| Formula | Symmetry | Theory | Remark | Result | observed |
|---|---|---|---|---|---|
| MoP (molybdenum phosphide) | P-6m2 | DFT-LDA | - | V/N 13.9 Å^3/atom | volume = 14.35 Å³/atom (diffraction) |
| AgPdRhHf | Pmmm | HSE06 hybrid DFT | without LO-TO splitting | highest Γ-point phonon frequency 218 cm⁻¹ | - |
| Tl2Li3Br5 | C2/m | GGA-PBEsol | without LO-TO splitting | highest Γ-point phonon frequency 344 cm⁻¹ | - |
| CoV2Si2 | Immm | GGA-PBEsol | - | B0 211 GPa | - |